Calculated properties

Cu2CdSiSe4 (Pmn21, #31), uniaxially strained by +1% along [100] | DFT-PBEsol | lowest q = 0 optical phonon frequency ν_opt (minus sign if imaginary): 38.14 cm⁻¹
BaMgPtGe2 (I-4m2, #119) | PET-OMat-S (machine-learned potential) | lowest q = 0 optical phonon frequency ν_opt (minus sign if imaginary): 61.39 cm⁻¹
Mg2Mn2Ti (I4/mmm) | DFT-PBEsol (remark: doubtful) | lowest q = 0 optical phonon frequency ν_opt (minus sign if imaginary): 136.3 cm⁻¹
Ga2AlSb3 (P63mc, #186) | DFT-PBEsol | lowest q = 0 optical phonon frequency ν_opt (minus sign if imaginary): 27.44 cm⁻¹ | average κL at 300 K: 24.49 W m⁻¹ K⁻¹ | κ_lat ⊥ c at 300 K: 26.65 W m⁻¹ K⁻¹ | phonon thermal conductivity along the c-axis at 300 K: 20.16 W m⁻¹ K⁻¹ | isotopically pure lattice thermal conductivity κ_pure at 300 K, averaged over x, y and z: 24.95 W m⁻¹ K⁻¹
InB5Sb6 (P3m1) | PET-OMAD-S (machine-learned potential) | lowest q = 0 optical phonon frequency ν_opt (minus sign if imaginary): 28.47 cm⁻¹
rhombohedral WS2, uniaxially strained by +1.2% along [1-100] | r2SCAN+D3(BJ) | lowest q = 0 optical phonon frequency ν_opt (minus sign if imaginary): 297.1 cm⁻¹ | average κL at 300 K: 125.6 W m⁻¹ K⁻¹ | κ_lat ⊥ c at 300 K: 186.8 W m⁻¹ K⁻¹ | isotopically pure lattice thermal conductivity κ_pure at 300 K, averaged over x, y and z: 170.4 W m⁻¹ K⁻¹ [experimental value: unstrained WS2 (P63/mmc): thermal conductivity 53 W/(m K) (bilayer), thermal conductivity 124 W/(m K) (in the basal plane, 295 K)]
LaCr2Si2C (P4/mmm, #123), uniaxially strained by -0.5% along [001] | DFT-r2SCAN | lowest q = 0 optical phonon frequency ν_opt (minus sign if imaginary): 161.7 cm⁻¹
Ba2CuO2F2 (I4/mmm, #139), shear strain of +3.6% between the [110] and [001] directions | DFT-r2SCAN | lowest q = 0 optical phonon frequency ν_opt (minus sign if imaginary): 83.46 cm⁻¹
K6S2Se (I4/mmm, #139) | PET-OMat-S (machine-learned potential) | lowest q = 0 optical phonon frequency ν_opt (minus sign if imaginary): 51.91 cm⁻¹ | average κL at 300 K: 1.847 W m⁻¹ K⁻¹ | κ_lat ⊥ c at 300 K: 2.084 W m⁻¹ K⁻¹ | phonon thermal conductivity along the c-axis at 300 K: 1.373 W m⁻¹ K⁻¹ | isotopically pure lattice thermal conductivity κ_pure at 300 K, averaged over x, y and z: 1.856 W m⁻¹ K⁻¹
Ag4Pd4Ge (I4/mmm, #139), in the Cu4Ag4Ge lattice | DFT-PBEsol | lowest q = 0 optical phonon frequency ν_opt (minus sign if imaginary): 106.3 cm⁻¹
HfSnSe2Te2 (P-3m1, #164) | HSE06+D3(BJ) | lowest q = 0 optical phonon frequency ν_opt (minus sign if imaginary): 29.71 cm⁻¹
Ta2CN (P3m1, #156), (0001) plane strained biaxially by -1% | DFT-r2SCAN | lowest q = 0 optical phonon frequency ν_opt (minus sign if imaginary): 86.09 cm⁻¹
Mo2Ru4AgAl (R-3m, #166), uniaxially strained by -1.2% along [0001] | DFT-r2SCAN | lowest q = 0 optical phonon frequency ν_opt (minus sign if imaginary): 121.8 cm⁻¹
MgHfPtZn (F-43m, #216), at 5 gigapascals | DFT-HSE06 | lowest q = 0 optical phonon frequency ν_opt (minus sign if imaginary): 103.3 cm⁻¹
CaAuBi (P63mc, #186), in the CaAuSb lattice | DFT-PBEsol | lowest q = 0 optical phonon frequency ν_opt (minus sign if imaginary): 55.00 cm⁻¹
FeCuC5N6O (I4mm), -1.2% biaxial strain in the (001) plane | DFT-HSE06 | lowest q = 0 optical phonon frequency ν_opt (minus sign if imaginary): 13.75 cm⁻¹
ordered Ir2Ge0.5Si0.5 (P4/mmm, #123), in the Ni4GeSi lattice | DFT-HSE06 | lowest q = 0 optical phonon frequency ν_opt (minus sign if imaginary): 115.9 cm⁻¹
Ga6P2As3Sb (P-4m2), +3% biaxial strain in the (001) plane, other dimensions held | DFT-r2SCAN | lowest q = 0 optical phonon frequency ν_opt (minus sign if imaginary): 52.15 cm⁻¹
Ag3Y6Al2In (Immm) | PET-OMat-S (machine-learned potential) | lowest q = 0 optical phonon frequency ν_opt (minus sign if imaginary): 27.53 cm⁻¹
CaZnAsI (R-3m) | rVV10 | lowest q = 0 optical phonon frequency ν_opt (minus sign if imaginary): 26.11 cm⁻¹
TiO (P-62m), -2.4% biaxial strain in the (10-10) plane | GFN1-xTB (tight binding) | lowest q = 0 optical phonon frequency ν_opt (minus sign if imaginary): 163.6 cm⁻¹
ordered Zn0.5Hg0.5Se0.25Te0.75 (P3m1, #156), (10-10) plane strained biaxially by -0.8% | DFT-PBEsol | lowest q = 0 optical phonon frequency ν_opt (minus sign if imaginary): 19.36 cm⁻¹
TiS (P63/mmc, #194), uniaxially strained by -3.6% along [1-100] | DFT-PBEsol | lowest q = 0 optical phonon frequency ν_opt (minus sign if imaginary): 252.6 cm⁻¹
Pd4Cu3 (R3, #146) | DFT-PBEsol | lowest q = 0 optical phonon frequency ν_opt (minus sign if imaginary): 111.9 cm⁻¹
LaAlSn (P-6m2, #187) | DFT-r2SCAN | lowest q = 0 optical phonon frequency ν_opt (minus sign if imaginary): -62.60 cm⁻¹
Ca2AuCuP2 (P-6m2, #187), (10-10) plane strained biaxially by +1% | DFT-HSE06 | lowest q = 0 optical phonon frequency ν_opt (minus sign if imaginary): 74.07 cm⁻¹
TiNi2 (Fd-3m, #227), uniaxially strained by +0.8% along [001] | DFT-HSE06 | lowest q = 0 optical phonon frequency ν_opt (minus sign if imaginary): -78.83 cm⁻¹
CsLi2RhCl6 (R-3, #148), at 6 gigapascals | DFT-HSE06 | lowest q = 0 optical phonon frequency ν_opt (minus sign if imaginary): 54.17 cm⁻¹
ordered Ge0.5Sn0.5S1.5Te0.5 (P3m1, #156), (0001) plane strained biaxially by -0.5% | rVV10 | lowest q = 0 optical phonon frequency ν_opt (minus sign if imaginary): 24.07 cm⁻¹
Ba4SbTe2Br (I4/mmm, #139) | vdW-DF-cx | lowest q = 0 optical phonon frequency ν_opt (minus sign if imaginary): 37.65 cm⁻¹
CuZn2AlS4 (I-4, #82) | r2SCAN+D4 | lowest q = 0 optical phonon frequency ν_opt (minus sign if imaginary): 90.84 cm⁻¹ | ε∞ (isotropic average): 5.727 | mean long-wavelength refractive index: 2.393
Nb3IrNi2 (P4/mmm, #123), in the Nb3IrPt2 lattice | DFT-PBEsol | lowest q = 0 optical phonon frequency ν_opt (minus sign if imaginary): 67.60 cm⁻¹